First-principles data

- Fe₂GaLa (space group P6₃/mmc): WC density of states N(E) averaged over approximately E_F ± 0.2 eV 1.016 states/eV per atom, spin polarisation in the vicinity of the Fermi level -35.37 %, maximum atom-resolved spin moment 2.010 Bohr magnetons
- AuFPbSe (space group P4/nmm), on the lattice of AgPbSeF: PBEsol elastic constant C13 60.13 GPa, elastic constant C33 72.63 GPa, elastic constant C44 25.99 GPa, Poisson's ratio (Voigt–Reuss–Hill average) 0.355, longitudinal wave speed c_L in a polycrystal 3.073 km/s, speed of sound (shear waves, polycrystal) 1.456 km/s
- BaCF (space group C2/m): N12 average volume per atom 21.0 Å3/atom
- ordered Ga₀.₈Al₀.₂P (space group I4̄m2), at 6 GPa: r²SCAN relative volume variation -5.760 %
- C₁₀H₁₄O₄Pt (space group P1̄): rVV10 average volume per atom 9.2 Å3/atom [experiment: volume = 9.54 Å³/atom (200 K, diffraction)]
- Fe2Co3Ga (space group P-3m1): TM (remark: doubtful: it includes the strain energy of another functional's geometry) ΔH_f -0.25 eV per atom
- PtSi₃Sr (space group I4mm): PBEsol compression modulus 108 GPa
- Fe₇Ga₃ (space group C2/m): r2SCAN+rVV10 total magnetic moment per atom 1.72 μ_B/atom
- C3H6N8O6 (space group P-1), at 2 GPa: TASK (remark: doubtful) reciprocal of the direction-averaged inverse hole effective mass 4.396 m₀
- Al₂GaGeIrSc₃Sn (space group Ima2): PBEsol ΔH_f -0.81 eV per atom
- FOP (space group P2₁): revM06 calculated electronic band gap 7.15 eV
- O₃Y₂ (space group R3̄c): TPSS calculated direct band gap 4.741 eV [experiment: O3Y2 (Ia-3): band gap = 5.6 eV (approximate)]
- F₅Li (space group I4₁/amd): r²SCAN (remark: doubtful) reciprocal of the direction-averaged inverse hole effective mass 0.748 m₀
- MnPt₂ (space group Pnma): LDA total magnetic moment per atom 0.00 μ_B/atom
- O₂Pb (space group Pnma): PBEsol density of states N(E) averaged over approximately E_F ± 0.4 eV 0.573 states/eV per atom
- CuZnGa2 (space group Cmcm), -1% biaxial strain in the (010) plane: optB88-vdW calculated electronic band gap 0.00 eV
- Li₂PtSr (space group Cmcm): LDA average volume per atom 20.8 Å3/atom
- AlAsIn₂Sb₂ (space group F222), on the lattice of In2AlPSb2: PBEsol density of states N(E) averaged over approximately E_F ± 0.2 eV 0.396 states/eV per atom
- BiISr₂ (space group R3̄m): PBEsol (remark: doubtful) mean clamped-ion dielectric constant 7.594, directionally averaged long-wavelength refractive index 2.756
- BeO (space group Fm-3m): PBEsol effective mass of electrons 0.44 m₀
- GeRu₃ (space group Pm3̄m): r²SCAN elastic constant C12 194.3 GPa, elastic constant C44 16.01 GPa, maximum atom-resolved spin moment 1.147 Bohr magnetons, Poisson's ratio (Voigt–Reuss–Hill average) 0.467, longitudinal wave speed c_L in a polycrystal 4.464 km/s, speed of sound (shear waves, polycrystal) 1.112 km/s
- HfTi3O8 (space group Cm), -2% biaxial strain in the (001) plane: PBEsol reciprocal of the direction-averaged inverse hole effective mass 2.208 m₀, total energy per atom referenced to zero strain 8.274 meV/atom, mean in-plane stress (negative in compression) -5.160 GPa
- CrB3 (space group R-3m): LDA density of states N(E) averaged over approximately E_F ± 0.2 eV 0.174 states/eV per atom
- rhombohedral AgBiSe₂ (space group R3̄m): PBEsol ΔH_f -0.26 eV per atom [experiment: AgBiSe2 (P-3m1): formation enthalpy = -94.1 kJ/mol (298 K, EMF)]
- Rh₄Y₃Zr (space group P4/mmm), -2% biaxial strain in the (001) plane: r²SCAN mean in-plane stress (negative in compression) -4.073 GPa
- Pt₂S₂SeSn (space group C2/m): r²SCAN density of states N(E) averaged over approximately E_F ± 0.4 eV 0.184 states/eV per atom
- Sr2Pb4I11Br (space group Pm): DD-r2SCANH+SOC calculated electronic band gap 2.72 eV
- CCo₃CuLu (space group P6/mmm), +1.6% uniaxial strain along [0001]: PBEsol average volume per atom 11.6 Å3/atom
- GaLuZn₂ (space group Cmcm): WC calculated electronic band gap 0.00 eV
- Cd₂Pb₂SSe₃ (space group Cm): r²SCAN (remark: doubtful) effective mass of electrons 0.21 m₀
- BCuTa (space group Cmcm), at 8 GPa: HSE12s calculated electronic band gap 0.00 eV
- Hg₂SSeTe₆Zn₆ (space group Cm): Stillinger-Weber (force field) (remark: without LO-TO splitting) ω_max(Γ) 395 1/cm